Task: estimate the r2SCAN result for Ag in Fm-3m (at 7.5 GPa).
Answer: density of states within about 0.2 eV of the Fermi level 0.246 states/eV per atom, mean Fermi velocity 15.02 10⁵ m/s, Drude plasma energy (mean over directions) 9.578 eV and resistivity times mean free path, ρλ (mean over directions) 8.194 10⁻¹⁶ Ω m²
In experiments on Ag (Fm-3m) at ambient pressure, the plasma energy is 9.01 eV.

Q: What does rev-vdW-DF2 give for GeSb2Se2Te2 in R3m, rhombohedral (uniaxially strained by +2% along [11-20], zero transverse strain)?
A: The energy relative to the unstrained cell is 2.720 meV/atom and the uniaxial stress, positive in tension is 1.524 GPa.

Task: estimate the LDA result for NaCrSe2 in R-3m (+2% biaxial strain in the (0001) plane).
Answer: largest spin moment on one atom 2.909 μB, energy relative to the unstrained cell 5.693 meV/atom and mean in-plane stress, positive in tension 2.348 GPa
As measured, unstrained NaCrSe2 (R-3m) has an ordered moment of 2.3 μB (for Cr, neutron diffraction).

Task: estimate the PBEsol result for Pb2TiReO6 in Fm-3m, cubic (with the lattice vectors of Ca2TiReO6) (remark: doubtful).
Answer: density of states within about 0.2 eV of the Fermi level 0.402 states/eV per atom

Q: What does LDA give for a 2D slab of Cu2Sb2Se5 (+2% in-plane biaxial strain)?
A: The work function is 5.35 eV.

Task: estimate the PET-OMat-S (machine-learned potential) result for Nb2O5 in Pmm2, orthorhombic ((010) plane strained biaxially by +1.6%).
Answer: volume 13.3 Å³ per atom
Experimentally, unstrained Nb2O5 (C2/c) has a volume of 11.91 Å³/atom (diffraction).

Task: estimate the GW (G0W0@PBE) result for 1T-HfSe2 in P-3m1 (+1.5% shear strain between [11-20] and [0001]).
Answer: calculated band gap 0.94 eV
Experimentally, unstrained HfSe2 (P-3m1) has a band gap of 1.13 eV.

Task: estimate the r2SCAN result for ordered Ge0.5Si0.5 in Fm-3m, cubic.
Answer: bulk modulus 90 GPa

Q: What does PBE give for ordered Al0.5InGa0.5O3 in R3, rhombohedral?
A: The hole mass (harmonic mean over directions) is 1.935 m_e.

Task: estimate the HSE06@PBE result for AgBS2 in R3m, rhombohedral.
Answer: calculated band gap 1.43 eV

Q: What does PET-OMat-S (machine-learned potential) give for NaNbO3 in R3m (+3.6% biaxial strain in the (11-20) plane, other dimensions held)?
A: The energy relative to the unstrained cell is 23.92 meV/atom and the mean in-plane stress, positive in tension is 7.050 GPa.

Q: What does PBE+U give for zinc-blende ZnS in F-43m, cubic?
A: The calculated band gap is 2.29 eV.
In experiments on ZnS (F-43m), the band gap is 3.6 eV (β, 0 K).